We ran PBEsol on a neutral vacant B site (VB) in AlB2-type TiB2 (24-site supercell, μ_B at the B-rich limit) and found that its energy of formation is 3.72 eV. When Cs2PtC2 (P-3m1) is calculated with PBEsol, the lattice parameter a is 5.584 Å and the unit-cell edge length c is 5.215 Å. When it is measured, a = 5.63, c = 5.229 Å (diffraction). When substitutional Al on the Ga site (AlGa) in BaLaGaO4 (P2_12_12_1) (1 in every 4 substituted) is calculated with PBEsol (remark: doubtful: it includes the strain energy of another functional's geometry), the substitution energy E_sub is -2.70 eV. When TiO2(B) is calculated with LAK (remark: doubtful: it includes the strain energy of another functional's geometry), the E_form is -3.42 eV atom⁻¹. Experimentally, TiO2 (phase not stated) has a formation enthalpy of -944 kJ/mol, or -3.261 eV/atom (298 K). When an isolated sheet of SnBiSbTe4 (R3m) (2-layer) is calculated with rev-vdW-DF2 (remark: doubtful), the IP is 5.09 eV. We ran r²SCAN+rVV10 on Pt2Mo-type VNi2(001) (Immm) (11.3-Å-thick slab) and found that its density of states within about 0.2 eV of the Fermi energy is 1.157 states/eV per atom. When Cd2Hg2SeTe3 (R3m) is calculated with r2SCAN, the V/N is 33.8 A^3/atom. We ran PET-OMat-S (machine-learned potential) on RuIrW2O10 (Cm) and found that its shear sound speed (polycrystalline) is 3.459 km s⁻¹ and its Debye temperature from elastic constants is 482.9 K. We ran PBE on WNbSi4(001) (I4_1/amd) (16.0-Å-thick slab) and found that its theoretical bandgap is 0.00 eV. When TiTaSi4 (F222) is calculated with PBEsol, the lattice parameter a is 4.775 Å, the lattice parameter b is 8.247 Å and the unit-cell edge length c is 8.563 Å. When CaHF(110) (F-43m) (7.6-Å-thick slab) is calculated with PET-MAD-S 1.6 (machine-learned potential), the surface formation energy is 0.67 J/m2. We ran PBEsol on SnGeSi10 (Pm) and found that its V/N is 21.3 A^3/atom.